tetragonal Ni3S4 (trinickel tetrasulfide) (space group I41/amd), Cu substituting for Ni (Cu_{Ni}) (4-fold site), 1 of 12 replaced by optB88-vdW -> average DOS within approximately ±0.4 eV of the Fermi level 0.626 states/eV per atom
monoclinic SiO2 (silica) (space group P21), (100) slab, 4.4 Å thin film by GGA-PBEsol -> ionization potential 8.36 eV [experimental value: SiO2 (amorphous): ionisation energy = 9.4 eV]
anatase-type ZrO2 (space group I41/amd), (001) surface, 8.1 Å film by GGA-PBE -> electron affinity 2.69 eV [experimental value: ZrO2 (phase not stated): electron affinity = 2.4 eV]
TiSiC2 (space group R3m) by PET-MAD-S 1.6 (machine-learned potential) -> Voigt–Reuss–Hill shear modulus 98.15 GPa, polycrystalline Young's modulus (Hill) 249.4 GPa, single-crystal elastic constant C11 360.6 GPa, single-crystal elastic constant C12 94.20 GPa, single-crystal elastic constant C13 91.19 GPa, single-crystal elastic constant C33 357.1 GPa
SrBiSbO6 (space group P312) by r2SCAN+rVV10 -> bulk modulus K 95 GPa
Ge5Si (space group Imm2) by HSE06@PBE -> computed band gap 0.74 eV
BaSrO2, (11-20) film, about 8 Å thick ({110} on the underlying cubic axes), with Pb for the outermost Ba by HSE06@PBE -> computed band gap 3.95 eV
(100)-oriented orthorhombic FeAlF5 surface (space group Immm), 5.4 Å thin film by SevenNet-l3i5 (machine-learned potential) -> specific surface energy 0.68 J/m^2
CuAlTe2 (space group R-3m) by SevenNet-l3i5 (machine-learned potential) -> lowest zone-center optical phonon frequency (negative if imaginary) 41.77 cm⁻¹
(110)-oriented cubic potassium borohydride surface (space group F-43m), 7.1 Å thin film by HSE06+D3(BJ) -> computed minimum direct energy gap 6.169 eV
monoclinic SiGe5N8 (space group Pm), neutral N vacancy (V_{N}) (site 8 of 8), 28-atom supercell by GGA-PBEsol -> computed electronic gap between occupied and empty levels 0.000 eV
trigonal TiCrSb2 (space group P-3m1) by r²SCAN (remark: doubtful) -> average DOS within approximately ±0.2 eV of the Fermi level 0.354 states/eV per atom, mean carrier speed at the Fermi energy 2.821 10⁵ m/s, spin polarization near the Fermi level -23.69 %, maximum spin magnetic moment on a single atom 2.782 Bohr magnetons
orthorhombic HfZrNb2O8 (space group Pmm2) by GGA-PBEsol -> lattice parameter along the a axis 3.552 angstrom, b lattice parameter 7.083 angstrom, lattice parameter c 5.062 angstrom
monoclinic NaFeO2 (sodium ferrite) (space group C2/m), Ba substituting for Na (Ba_{Na}), 1 of 8 replaced by GGA-PBE (remark: doubtful: the moment doesn't fit the electron count, so bands are partly filled on this k-mesh) -> net magnetic moment of the simulation cell (spin only) 0.735 Bohr magnetons, maximum spin magnetic moment on a single atom 3.810 Bohr magnetons
rhombohedral V6Bi3Sb (space group R3m) by r²SCAN -> computed band gap 0.00 eV
orthorhombic MgSiAs2 (magnesium silicon arsenide) (space group Pna21), (010) slab, 8.4 Å thin film by HSE06@PBE -> computed minimum direct energy gap 2.063 eV [experimental value: bulk MgSiAs2 (I-42d): optical gap = 1.83 eV (at an unstated temperature)]
GaAl3N4 (space group Cm) by PET-OMAD-S (machine-learned potential) -> atomic volume 10.7 Å³ per atom
(001)-oriented alpha-TiPt surface, 4.8 Å thin film by GGA-PBEsol -> average DOS within approximately ±0.2 eV of the Fermi level 0.839 states/eV per atom
trigonal CaAlAs (space group P3m1) by LDA -> average DOS within approximately ±0.2 eV of the Fermi level 0.106 states/eV per atom
rhombohedral TiPS3 (space group R-3) by r²SCAN (remark: doubtful: it includes the strain energy of another functional's geometry) -> formation enthalpy -0.83 eV per atom
orthorhombic ZrCoH3 (zirconium cobalt hydride) (space group Cmcm), (100) slab, 5.3 Å thin film by LDA -> net magnetic moment μ 0.06 μB/atom
trigonal WSSe (space group P-3m1), isolated sheet, thickness of 2 layers by LDA -> ionization potential 4.81 eV
TaNb (space group P21/m), (100) surface, 8.4 Å film by GGA-PBEsol -> average nearest-neighbor distance 2.694 angstrom, film thickness measured between the outermost atomic centers 7.033 angstrom, minimum atomic pair distance r_min 2.603 angstrom
zinc blende magnesium oxide by rigid-ion Morse (force field) -> atomic volume 12.1 Å³ per atom [experimental value: MgO (Fm-3m): volume = 9.34 Å³/atom (296 K, diffraction)]
ZnCd3Te2Se2 (space group Fmm2) by r²SCAN -> harmonic mean of the directional hole effective masses 0.230 m_e, Voigt–Reuss–Hill shear modulus 16.95 GPa, polycrystalline Young's modulus (Hill) 45.48 GPa, frequency of the highest optical mode at Γ in the computed cell 186.3 cm⁻¹, E_mix (ref. Cd2TeSe and Zn2TeSe, both P-4m2) 4.206 meV per atom, Poisson's ratio from the Hill-averaged bulk and shear moduli 0.342
trigonal WMoS3Se (space group P3m1), Re substituting for Mo (Re_{Mo}), 1 of 4 replaced by LDA (remark: doubtful: it includes the strain energy of another functional's geometry) -> substitution energy 1.73 eV
triclinic CuNiZn2S8 (space group P-1) by GGA-PBEsol -> average DOS within approximately ±0.4 eV of the Fermi level 0.392 states/eV per atom, E_mix (ref. NiZnS4 and CuZnS4, both P21/c) -1.737 meV per atom, Voigt–Reuss–Hill shear modulus 46.98 GPa, polycrystalline Young's modulus (Hill) 121.9 GPa, frequency of the highest optical mode at Γ in the computed cell 481.3 cm⁻¹, Poisson's ratio from the Hill-averaged bulk and shear moduli 0.298
(010)-oriented hexagonal TiTaSi2 surface (space group P-6m2), 5.8 Å thin film by PET-OMAD-S (machine-learned potential) -> specific surface energy 1.95 J/m^2
orthorhombic Cs3KAg4O4 (space group Imm2) by MACE-MPA-0 (machine-learned potential) -> Voigt–Reuss–Hill shear modulus 9.15 GPa, polycrystalline Young's modulus (Hill) 24.33 GPa, frequency of the highest optical mode at Γ in the computed cell 475.1 cm⁻¹, E_mix (ref. CsAgO and KAgO, both I4/mmm) 11.69 meV per atom
(11-20)-oriented trigonal Sc3C2F surface (space group P-3m1), 5.0 Å thin film by GGA-PBEsol -> average nearest-neighbor distance 2.158 angstrom, film thickness measured between the outermost atomic centers 3.199 angstrom, minimum atomic pair distance r_min 2.062 angstrom
orthorhombic CoNiB2 (space group Pmn21) by GGA-PBEsol -> average DOS within approximately ±0.2 eV of the Fermi level 0.453 states/eV per atom, Voigt–Reuss–Hill shear modulus 139.6 GPa, polycrystalline Young's modulus (Hill) 363.2 GPa
monoclinic In3GaSe4 (space group Cm), isolated sheet, 1 layer thick by revPBE+D3(BJ) (remark: doubtful) -> ionization potential 5.99 eV